{"formula": "Al2Ti6O", "sg": "No. 225", "xc": "LDA", "isotropic shear modulus μ (Hill approximation) [GPa]": 64.85, "E_VRH [GPa]": 170.5, "C11 [GPa]": 193.6, "C12 [GPa]": 133.4, "C44 [GPa]": 107.7, "Hill-averaged Poisson ratio": 0.315}
{"formula": "WSn3S6Se2", "sg": "No. 156", "xc": "rVV10", "N(E) within ~0.4 eV of EF [states/eV per atom]": 0.237, "isotropic shear modulus μ (Hill approximation) [GPa]": 20.30, "E_VRH [GPa]": 51.73, "C11 [GPa]": 116.4, "C12 [GPa]": 35.14, "C13 [GPa]": 14.54}
{"formula": "Ru3Zr2Hf", "sg": "No. 123", "xc": "PBEsol", "enthalpy of formation [eV per atom]": -0.68}
{"formula": "tetragonal KN3", "sg": "No. 140", "case": "-1% [100] uniaxial strain", "xc": "evGW0@PBEsol", "computed smallest direct gap [eV]": 7.593}
{"formula": "Au2RbCs3P2", "sg": "No. 6", "case": "(001) biaxial strain, ε = -3%", "xc": "r2SCAN+SOC", "volume [Å³ per atom]": 33.6}
{"formula": "In2Sc4C", "sg": "No. 139", "xc": "HSE06", "computed E_gap [eV]": 0.00}
{"formula": "ZrSc4Mg3", "sg": "No. 123", "xc": "MS-B86bl", "N(E) within ~0.2 eV of EF [states/eV per atom]": 1.038}
{"formula": "Ti6ZnSi", "sg": "Pm-3", "xc": "HSEsol", "Hill-averaged Poisson ratio": 0.265, "vL (polycrystal) [km s⁻¹]": 6.821, "polycrystalline transverse sound velocity [km s⁻¹]": 3.855, "elastic Debye temperature θD [K]": 514.0}
{"formula": "VS", "sg": "Pnma", "case": "+2.25% shear strain between [001] and [100]", "xc": "r²SCAN", "lowest ω_opt(Γ) (< 0 if imaginary) [cm-1]": 120.0}
{"formula": "Sn2CdAs2", "sg": "No. 166", "case": "under +4.5% shear between [11-20] and [1-100]", "xc": "optB86b-vdW", "computed E_gap [eV]": 0.00}
{"formula": "Sn2TeS6", "sg": "No. 162", "xc": "HSE06+D3(BJ)", "volume [Å³ per atom]": 22.3}
{"formula": "ordered Ge0.25Si0.75", "sg": "No. 122", "case": "-3% [100] uniaxial strain", "xc": "LMBJ", "computed smallest direct gap [eV]": 1.149}
{"formula": "CuSr", "sg": "No. 166", "xc": "PBEsol+D3(BJ)", "N(E) within ~0.2 eV of EF [states/eV per atom]": 0.565, "average Fermi velocity [10⁵ m/s]": 4.894}
{"formula": "ordered Sc0.5Al0.5N", "sg": "No. 166", "case": "(0001) biaxial strain, ε = +3%", "xc": "PBEsol", "volume [Å³ per atom]": 10.2}
{"formula": "CuScS2", "sg": "No. 113", "xc": "HSE06", "remark": "without LO-TO splitting", "highest-frequency Γ mode without LO–TO splitting [cm-1]": 363}
{"formula": "Ni2In2SnSb", "sg": "P-4m2", "xc": "PBEsol", "volume [Å³ per atom]": 19.6}
{"formula": "In2AlMg", "sg": "No. 119", "case": "(001) biaxial strain, ε = +1.5%", "xc": "r²SCAN", "lowest ω_opt(Γ) (< 0 if imaginary) [cm-1]": 83.96}
{"formula": "CaCO3", "sg": "Imm2", "xc": "rMS-RPBEl", "computed E_gap [eV]": 5.27}
{"formula": "In5AsSb4", "sg": "R3m", "xc": "r²SCAN", "remark": "without LO-TO splitting", "highest-frequency Γ mode without LO–TO splitting [cm-1]": 207}
{"formula": "Mo2ReS4SeTe", "sg": "No. 8", "xc": "r2SCAN+D3(BJ)", "computed E_gap [eV]": 0.00}
{"formula": "Zn3HgCdSe5", "sg": "No. 44", "xc": "PBEsol", "volume [Å³ per atom]": 24.6}
{"formula": "V3B2", "sg": "No. 127", "xc": "r²SCAN", "N(E) within ~0.2 eV of EF [states/eV per atom]": 0.330}
{"formula": "PdYLiSi", "sg": "No. 216", "xc": "HSE06", "computed smallest direct gap [eV]": 1.177}
{"formula": "Pd6Ge2Si", "sg": "P-62m", "xc": "HSE06", "N(E) within ~0.2 eV of EF [states/eV per atom]": 0.168}
{"formula": "ZnSrO2", "sg": "No. 166", "xc": "PBEsol", "total (electronic + ionic) dielectric constant": 7.0}
{"formula": "delafossite GaCuO2", "observed": "highest zone-centre phonon 729 cm⁻¹ (rhombohedral delafossite, Raman spectroscopy)", "xc": "PBEsol", "remark": "without LO-TO splitting", "highest-frequency Γ mode without LO–TO splitting [cm-1]": 705}
{"formula": "ordered In0.5Ga0.5P", "sg": "No. 115", "case": "superlattice, 3/3 stacking", "xc": "r²SCAN", "D_calc [g/cc]": 4.467, "mean nearest-neighbour distance [Å]": 2.448, "cell length a [Å]": 4.004, "c [Å]": 17.14, "mean In–neighbor distance (4 nearest neighbors) [Å]": 2.528, "mean Ga–neighbor distance (4 nearest neighbors) [Å]": 2.394}
{"formula": "Zn2AgI5", "sg": "No. 1", "xc": "PBEsol", "remark": "doubtful: it relaxed to a cell whose proportions differ from the given one's by over 8%", "bulk elastic modulus [GPa]": 8}
{"formula": "AlGaBAs3", "sg": "No. 156", "case": "(0001) biaxial strain, ε = -1.5%", "xc": "r²SCAN", "cell length a [Å]": 3.751, "c [Å]": 9.521, "D_calc [g/cc]": 4.756, "mean nearest-neighbour distance [Å]": 2.255, "shortest As–neighbor distance in the first coordination shell [Å]": 2.080, "maximum first-shell bond length around arsenic [Å]": 2.439}
{"formula": "Pb3SnC2Ge2", "sg": "No. 25", "case": "(001) biaxial strain, ε = -1.6%", "xc": "r²SCAN", "maximum first-shell bond length around tin [Å]": 2.257, "εzz (z normal to the (001) plane) [%]": 1.653}
{"formula": "Pt3Ni2In", "sg": "P4/mmm", "xc": "PBEsol", "bulk elastic modulus [GPa]": 218}
{"formula": "Ge2Sn", "sg": "I-4m2", "xc": "r²SCAN", "volume [Å³ per atom]": 26.8}